First-principles data

Formula & Space group & Case & experiment & Functional & Remark & Result \\
\hline
Ar & R-3m & at 2 GPa & - & rVV10 & - & V/N 28.2 Å^3/atom \\
LuNiSi & I41md & - & - & MACE-MPA-0 (machine-learned potential) & - & lowest ω$_{opt}$(Γ) (< 0 if imaginary) 72.34 cm^-1 \\
Pt$_2$NiCuAl$_6$ & P3m1 & in the unit cell of Pt$_2$NiAgAl$_6$ & - & optPBE-vdW & - & average DOS within approximately ±0.2 eV of the Fermi level 0.208 states/eV per atom \\
MnInAl$_2$ & I4/mmm & - & - & PBEsol+DMFT & - & largest long-lived d-shell local moment in the paramagnetic state 2.140 μ_B; instantaneous d-shell moment (maximum over sites) 2.695 μ_B \\
NbB$_4$ & Immm & - & - & DFT (PBEsol) & - & V/N 9.0 Å^3/atom \\
HfZrS$_3$Te & P3m1 & - & - & MS-PBEl & - & average DOS within approximately ±0.2 eV of the Fermi level 0.220 states/eV per atom \\
Ni$_5$Cu$_7$ & Cmmm & - & - & DFT-LDA & doubtful: it includes the strain energy of another functional's geometry & formation energy from the elements 0.02 eV/atom \\
TiNiSi3 & Cmmm & - & - & r2SCAN meta-GGA & - & V/N 14.1 Å^3/atom \\
Li$_6$FeO$_4$ & P1 & - & - & PBE+U & - & formation energy from the elements -1.91 eV/atom \\
χ-WCo$_3$ & - & (0001) biaxial strain, ε = +2.4% & - & r2SCAN meta-GGA & - & net spin moment 0.42 μB/atom \\
Pb4Cd2TeSSe4 & C2 & +1.6% biaxial strain in the (100) plane & - & GW (G₀W₀@r2SCAN) & - & computed minimum vertical band gap 1.137 eV \\
ZrW$_3$O$_8$ & Cm & - & - & MACE-MPA-0 (machine-learned potential) & doubtful: it relaxed to a cell whose proportions differ from the given one's by over 8%; without LO-TO splitting & ω$_{max}$(Γ) 730 cm^-1 \\
PtCu5Al6 & Cmmm & - & - & r2SCAN meta-GGA & - & V/N 13.1 Å^3/atom \\
hcp elemental magnesium & P6$_3$/mmc & (0001) biaxial strain, ε$_∥$ = +3%, ε$_⊥$ = 0 & - & PET-OMat-S (machine-learned potential) & - & lowest ω$_{opt}$(Γ) (< 0 if imaginary) 127.4 cm^-1 \\
wurtzite gallium monophosphide & - & under an applied pressure of 4 GPa & GaP (P63mc): band gap = 2.19 eV (nanostructure, film, 10 K, photoluminescence excitation) & DD-RSH-CAM & - & computed energy gap 2.20 eV \\
Zn$_3$STe$_2$ & Imm2 & - & - & DFT (PBEsol) & - & V/N 24.8 Å^3/atom \\